DFT results

Q: What does DFT-r2SCAN give for the (10$\bar{1}$0) surface plane of Rb$_{2}$NaP (space group P6$_{3}$/mmc) (4.6 Å thick layer)?
A: The E$_{vac}$ − E$_{CBM}$ is 1.42 eV.

Task: estimate the HISS+SOC result for Mg$_{2}$Cd$_{3}$ZnTe$_{6}$ (space group Cm).
Answer: calculated widest DOS gap near the Fermi level E$_{F}$ 2.127 eV and calculated HOMO-LUMO gap 2.127 eV

Task: estimate the DFT-r2SCAN result for S-site Cl (3-fold site) in a sheet of ZrS$_{3}$ (4.17% Cl doping) (remark: doubtful).
Answer: electron work function 5.89 eV

Task: estimate the SCAN+rVV10 result for a neutral vacant Ga site (5-fold site) in La$_{2}$Pt$_{4}$Ga$_{3}$Si (space group C222) (cell size N$_{atoms}$ = 30).
Answer: density of states N(E) averaged over approximately E$_{F}$ ± 0.4 eV 0.475 states/eV per atom

Q: What does DFT-PBEsol give for the (001) surface plane of BaAgSbSe$_{3}$ (space group P2$_{1}$/m) (9.0 Å thick layer)?
A: The E$_{vac}$ − E$_{CBM}$ is 4.05 eV.

Q: What does PET-OMAD-S (machine-learned potential) give for a neutral Al-on-Y antisite in YNi4Al (space group Cmmm) (36-atom cell, from the pure elements)?
A: The ΔE$_{f}$ is 1.58 eV.

Experiment gives bulk ScNbO4 (monoclinic wolframite-type, P2/c) a band gap of 4.8 eV (powder, UV-vis diffuse reflectance).
Q: What does HSE12s give for the (110) surface plane of wolframite-type ScNbO$_{4}$ (7.3 Å thick layer)?
A: The calculated bandgap is 4.75 eV.

Experiment gives Zn2GeO4 (R-3) a band gap of 4.4 eV (powder, diffuse reflectance).
Task: estimate the GW (G0W0@HSE06) result for cubic spinel Zn$_{2}$GeO$_{4}$ (space group Fd$\bar{3}$m).
Answer: calculated bandgap 4.19 eV

Q: What does DFT-HSE06 give for P substituting for Se in W2SSeTe2 (space group P3m1) (1 in 4)?
A: The calculated HOMO-LUMO gap is 0.000 eV.

Task: estimate the DFT-PBEsol result for a neutral interstitial H atom in Eu$_{2}$SO$_{6}$ (space group C2/c) (cell size N$_{atoms}$ = 36).
Answer: density of states N(E) averaged over approximately E$_{F}$ ± 0.4 eV 1.367 states/eV per atom, spin polarization near E$_{F}$ 100 %, total spin magnetic moment of the cell 49 μB and largest local magnetic moment (spin contribution) 6.155 μB

Task: estimate the PBEsol+DMFT result for Co$_{2}$AuSe$_{4}$ (space group I4$_{1}$/amd).
Answer: largest long-lived d-shell local moment in the paramagnetic state 0.085 μB and largest unscreened (instantaneous) d-shell local moment 1.340 μB

Task: estimate the DFT-HSE06 result for the (001) surface of Au5Zn2Al2 (space group C2/m) (10.4 Å film).
Answer: electron work function 4.47 eV